Calculated properties

formula  space group  case  functional  remark  result  measured
Zn4S2SeTe  Pm  -2.4% biaxial strain in the (001) plane ({10-10} of the parent hexagonal lattice)  hybrid DFT (HSE06)  -  calculated largest gap near EF 1.627 eV; calculated HOMO-LUMO energy gap ΔEHL 1.627 eV  -
ZnS  P3m1  tin substituting for sulfur (SnS) (site 8 of 8), dopant: Sn, 4.17%  M08-SO  doubtful: the moment doesn't fit the electron count, so bands are partly filled on this k-mesh  calculated largest gap near EF 0.792 eV; calculated HOMO-LUMO energy gap ΔEHL 0.000 eV; total spin magnetic moment of the cell 1 μB; maximum site-projected spin moment 0.341 μB  undoped ZnS (cubic, F-43m): band gap = 3.68 eV (298 K)
Ga7P2As3Sb2  R3m  -  hybrid DFT (HSE06)  -  calculated largest gap near EF 0.422 eV; calculated HOMO-LUMO energy gap ΔEHL 0.422 eV  -
NaH3O2  Pbca  -  DFT-LDA  -  calculated largest gap near EF 4.129 eV; calculated HOMO-LUMO energy gap ΔEHL 4.129 eV  -
orthorhombic FeSi2  -  iridium substituting for iron (IrFe) (site 1 of 2), 1/8 substitution  DFT (PBEsol)  -  calculated largest gap near EF 0.615 eV; calculated HOMO-LUMO energy gap ΔEHL 0.000 eV  undoped FeSi2 (β, Cmce): band gap = 0.85 eV (direct, approximate)
BaCaZnSe3  Cmcm  lanthanum substituting for calcium (LaCa), 1/6 substitution  hybrid DFT (HSE06)  -  calculated largest gap near EF 2.616 eV; calculated HOMO-LUMO energy gap ΔEHL 0.000 eV  -
BeZn3Te4  P-4m2  chlorine substituting for tellurium (ClTe) (next to 2 Be and 2 Zn), 1/16 substitution  hybrid DFT (HSE06)  -  calculated largest gap near EF 1.943 eV; calculated HOMO-LUMO energy gap ΔEHL 0.000 eV  -
alpha-cristobalite GeO2  -  -  PBEsol+U  -  calculated largest gap near EF 3.577 eV; calculated HOMO-LUMO energy gap ΔEHL 3.577 eV  GeO2 (rutile, P42/mnm): band gap = 4.68 eV
AgNCO  Cmcm  titanium substituting for silver (TiAg), dopant: Ti, 8.33%  vdW-DF2  doubtful: the moment doesn't fit the electron count, so bands are partly filled on this k-mesh  calculated largest gap near EF 1.451 eV; calculated HOMO-LUMO energy gap ΔEHL 0.000 eV  undoped AgNCO (Cmcm): optical gap = 4.0 eV (optical)
Th2S2SeH2  -  sheet  HSE12  -  calculated largest gap near EF 3.974 eV; calculated HOMO-LUMO energy gap ΔEHL 3.974 eV  -
KIBr6  C2/m  cesium substituting for potassium (CsK), 1/4 substitution  hybrid DFT (HSE06)  -  calculated largest gap near EF 2.350 eV; calculated HOMO-LUMO energy gap ΔEHL 2.350 eV  -
CaLaCuTe3  Cmcm  -  hybrid DFT (HSE06)  -  calculated largest gap near EF 1.300 eV; calculated HOMO-LUMO energy gap ΔEHL 1.300 eV  -
Mg2Cd4SSe5  Pm  tellurium substituting for selenium (TeSe) (site 1 of 5), 1/10 substitution  hybrid DFT (HSE06)  -  calculated largest gap near EF 2.065 eV; calculated HOMO-LUMO energy gap ΔEHL 2.065 eV  -
CsLiTeCl6  P312  neutral Cl interstitial, 27-atom cell  DFT (PBEsol)  doubtful: the cell, or its vacuum, may be too small for this result  calculated largest gap near EF 1.868 eV; calculated HOMO-LUMO energy gap ΔEHL 0.000 eV  -
Mg2Cd4SeTe5  Pmm2  neutral missing tellurium atom (VTe) (site 4 of 5), 24 atoms per supercell  DD-r2SCANH  -  calculated largest gap near EF 2.171 eV; calculated HOMO-LUMO energy gap ΔEHL 2.171 eV  -
CsMg4Bi3  P4/mmm  neutral missing bismuth atom (VBi) (4-fold site), 32 atoms per supercell  HISS  doubtful: the step to a band edge, which was taken from another method's bands, may not hold here  calculated largest gap near EF 0.512 eV  -